DFT results

| crystal | space group | theory | result | observed |
|---|---|---|---|---|
| hcp gadolinium metal | P63/mmc | r2SCAN meta-GGA | stiffness matrix element C44 22.8 GPa; stiffness matrix element C66 24.7 GPa | C44 = 20.8 GPa (single crystal) |
| tetragonal zirconium silicon sulfide | P4/nmm | r2SCAN meta-GGA | stiffness matrix element C44 90.8 GPa; stiffness matrix element C66 129 GPa | - |
| HgTe | F-43m | r2SCAN meta-GGA | stiffness matrix element C44 20.6 GPa; stiffness matrix element C66 20.6 GPa | C44 = 20.4 GPa (single crystal, 290 K) |
| tephroite (manganese(II) orthosilicate) | - | r2SCAN meta-GGA | stiffness matrix element C44 50.2 GPa; stiffness matrix element C66 40.3 GPa | - |
| half-Heusler hafnium nickel tin | - | r2SCAN meta-GGA | stiffness matrix element C44 81.5 GPa; stiffness matrix element C66 81.5 GPa | - |
| B20 CoSi | P213 | r2SCAN meta-GGA | stiffness matrix element C44 136 GPa; stiffness matrix element C66 136 GPa | C44 = 118.5 GPa (single crystal, 6.5 K, sound velocities) |
| half-Heusler TiNiSn | F-43m | r2SCAN meta-GGA | stiffness matrix element C44 72.5 GPa; stiffness matrix element C66 72.5 GPa | - |
| matlockite-type lead bromofluoride | - | r2SCAN meta-GGA | stiffness matrix element C44 20.2 GPa; stiffness matrix element C66 29.3 GPa | - |
| chalcopyrite-type ZGP | - | r2SCAN meta-GGA | stiffness matrix element C44 71.1 GPa; stiffness matrix element C66 69.9 GPa | - |
| diopside (calcium magnesium metasilicate) | - | r2SCAN meta-GGA | stiffness matrix element C44 84.2 GPa; stiffness matrix element C66 78.0 GPa | - |
| dimorphite (tetraarsenic trisulfide) | - | r2SCAN meta-GGA | stiffness matrix element C44 4.7 GPa | - |
| 3C-gallium(III) phosphide | - | r2SCAN meta-GGA | stiffness matrix element C44 73.3 GPa; stiffness matrix element C66 73.3 GPa | C44 = 71.6 GPa (cubic, single crystal, 298 K) |